DFT results

RuIr (R3̄m)
functional: vdW-DF
atomic volume: 14.6 Å^3/atom

Ni₄MgSi (P6̄m2)
functional: SevenNet-l3i5 (machine-learned potential)
atomic volume: 11.6 Å^3/atom

MnNi₄ (I4/mmm)
functional: PET-OMat-S (machine-learned potential)
atomic volume: 10.8 Å^3/atom

CsBaI₃ (Pm3̄m)
functional: DFT (PBE)
atomic volume: 61.7 Å^3/atom

YNi₄Al₈ (I4/mmm)
functional: DFT (PBE)
atomic volume: 14.4 Å^3/atom

NbN (Fm-3m)
functional: DFT (PBE)
atomic volume: 10.9 Å^3/atom
measured: volume = 10.47 Å³/atom (diffraction)

fluorite-type AuIn₂
functional: MACE-MPA-0 (machine-learned potential)
atomic volume: 25.0 Å^3/atom
measured: volume = 22.91 Å³/atom (diffraction)

Co2AgCu (R3m), +1% biaxial strain in the (0001) plane
functional: SevenNet-0 (machine-learned potential)
atomic volume: 13.1 Å^3/atom

TiSnS₄ (P3̄m1), (0001) biaxial strain, ε = -1.2%
functional: PBE+D3(BJ)
atomic volume: 20.1 Å^3/atom

AgBi₂S₃Br (P2₁/m), +1.2% strain applied along the [100] axis
functional: SevenNet-0 (machine-learned potential)
atomic volume: 24.9 Å^3/atom

cubic BaZrO₃, +0.8% strain applied along the [111] axis
functional: DFT (LDA)
atomic volume: 14.5 Å^3/atom
measured: unstrained BaZrO3 (Pm-3m): volume = 14.73 Å³/atom (diffraction)

cubic GeTe
functional: PET-MAD-S 1.6 (machine-learned potential)
atomic volume: 26.6 Å^3/atom
measured: volume = 27.27 Å³/atom (diffraction)

B₅P₃As₂ (R3m), -1.5% strain applied along the [0001] axis
functional: GFN1-xTB (tight binding)
atomic volume: 12.3 Å^3/atom

cubic LaAlO3 (Pm-3m), +1.5% uniaxial strain along [110]
functional: MACE-MPA-0 (machine-learned potential)
atomic volume: 11.2 Å^3/atom
measured: unstrained LaAlO3 (Pm-3m): volume = 11.11 Å³/atom (diffraction)

Bi2OSeCl2 (P-4m2)
functional: SevenNet-l3i5 (machine-learned potential)
atomic volume: 23.6 Å^3/atom

LaPb₂TaO₆ (Amm2)
functional: r2SCAN+rVV10
atomic volume: 17.4 Å^3/atom

TaWCo₆ (P4/mmm), (001) biaxial strain, ε = -2.4%
functional: EAM (force field)
atomic volume: 12.2 Å^3/atom

Ho₄Co₇Si₂ (Pbam)
functional: DFT (PBE)
atomic volume: 15.8 Å^3/atom

PdNi3Si4 (Pm), +1.5% biaxial strain in the (001) plane
functional: PET-OMat-S (machine-learned potential)
atomic volume: 13.0 Å^3/atom

Nb₂WCN₂ (Pm)
functional: SevenNet-l3i5 (machine-learned potential)
atomic volume: 11.6 Å^3/atom

MgCuPCl (P4/mmm)
functional: PBE+D3
atomic volume: 17.6 Å^3/atom

Ga₃N₂As (I4̄m2)
functional: SevenNet-l3i5 (machine-learned potential)
remark: doubtful: it relaxed to a cell whose proportions differ from the given one's by over 8%
atomic volume: 14.7 Å^3/atom

Hg₅SSe₄ (R3m)
functional: Stillinger-Weber (force field)
atomic volume: 27.5 Å^3/atom

Co₂NiGe (Fm3̄m)
functional: DFT (PBEsol)
atomic volume: 11.0 Å^3/atom

calcite-type InBO₃ (R3̄c)
functional: DFT (LDA)
atomic volume: 10.3 Å^3/atom
measured: volume = 10.36 Å³/atom (296 K, diffraction)

La₄CuFeO₈ (Cmmm)
functional: PBE+U
atomic volume: 14.0 Å^3/atom

Hg₂SnSe₄ (I4̄), (001) biaxial strain, ε = -1%
functional: DFT (LDA)
atomic volume: 26.5 Å^3/atom
measured: unstrained Hg2SnSe4 (I-4): volume = 27.55 Å³/atom (diffraction)

YMn6Sn6 (P6/mmm), +1.2% uniaxial strain along [0001]
functional: DFT (PBE)
atomic volume: 18.0 Å^3/atom

Sr₂ZrHfO₆ (Amm2)
functional: MACE-MPA-0 (machine-learned potential)
atomic volume: 14.6 Å^3/atom

Ag₆CTe (P6̄m2)
functional: PET-OMAD-S (machine-learned potential)
atomic volume: 18.5 Å^3/atom

MgZnS₂ (P4/mmm)
functional: DFT (r2SCAN)
atomic volume: 16.9 Å^3/atom

Sr₂TiSnO₆ (P4/mmm)
functional: vdW-DF-C09
atomic volume: 12.8 Å^3/atom